First-principles data

Formula, Space group, Theory, Remark, Bulk modulus [GPa], experimental value
cassiterite (SnO2), -, r2SCAN+D4, -, 211, bulk modulus 212.3 GPa (adiabatic)
EuO, Fm-3m, "r2SCAN, Reuss's bound at 300 K", -, 99, bulk modulus 110 GPa (298 K)
Mn3Al2Si3O12, Ia-3d, r2SCAN+D3, D3 may have made this false, 183, "bulk modulus 171.8 GPa (garnet, 298 K, adiabatic, Hill average from single-crystal constants, resonance)"
PdCrO2 delafossite, -, "SCAN, Reuss's bound, as under hydrostatic pressure", -, 183, -
monoclinic As2Te3, -, "r2SCAN, Reuss's bound, as under hydrostatic pressure", -, 15, "bulk modulus 24 GPa (powder, high-pressure X-ray diffraction)"
B1 ZrN, -, rVV10, -, 241, "bulk modulus 216 GPa (single crystal, from measured single-crystal elastic constants)"
Cr2O3, "R-3c, no. 167", PBE, -, 207, "bulk modulus 234 GPa (eskolaite, single crystal, 298 K, adiabatic)"
rock salt RbI, -, RPBE, -, 7, "bulk modulus 10.52 GPa (rock salt, single crystal, 295 K, isothermal, ultrasonic pulse)"
Mo2BC, "Cmcm, no. 63", revTPSS, -, 337, -
hcp Cd, "P63/mmc, no. 194", "r2SCAN+D3, Reuss's bound, as under hydrostatic pressure", -, 46, "bulk modulus 44.8 GPa (isothermal, piston-cylinder compression)"
crednerite (CuMnO2), -, optB86b-vdW, -, 117, "bulk modulus 116 GPa (monoclinic distorted delafossite, powder, synchrotron XRD in diamond anvil cell)"
2H-ZnS, -, B3LYP, -, 68, bulk modulus 76 GPa (single crystal)
α-Sn, "Fd-3m, no. 227", OFR2, -, 30, bulk modulus 42.5 GPa (semiconducting form)
layered LiCoO2, -, "r2SCANh, Reuss's bound, as under hydrostatic pressure", -, 163, "bulk modulus 149 GPa (powder, high-pressure X-ray diffraction)"
hexagonal WC, "P-6m2, no. 187", r2SCAN, -, 405, "bulk modulus 384 GPa (WC-type (Bh), given as compressive modulus)"
YAB (YAl3(BO3)4), "R32, no. 155", "vdW-DF3-opt2, Reuss's bound, as under hydrostatic pressure", -, 186, -
cubic PbF2, -, HSE06, -, 71, "bulk modulus 61.07 GPa (fluorite, single crystal, from stiffness constants)"
O'3-NaNiO2, -, "r2SCANh, Reuss's bound, as under hydrostatic pressure", -, 130, "bulk modulus 119.6 GPa (monoclinic Jahn-Teller distorted layered, 290 K, high-pressure neutron powder diffraction)"
fcc Cu, -, optB86b-vdW, -, 151, "bulk modulus 137 GPa (fcc, 298 K)"
Ti2GeC MAX phase, -, r2SCANh, -, 172, bulk modulus 211 GPa (MAX phase)
rock salt RbF, "Fm-3m, no. 225", PBE, -, 25, "bulk modulus 26.2 GPa (NaCl structure, 298 K, adiabatic)"
L12 Ni3Al, -, rVV10, -, 182, bulk modulus 174 GPa
AuGa2, Fm-3m, r2SCAN+D4, -, 95, -
KNbO3, Pm-3m, HSEsol, -, 213, "KNbO3 (orthorhombic, Amm2): bulk modulus 143 GPa (300 K, isothermal, Murnaghan fit to 12 GPa, high-pressure X-ray diffraction)"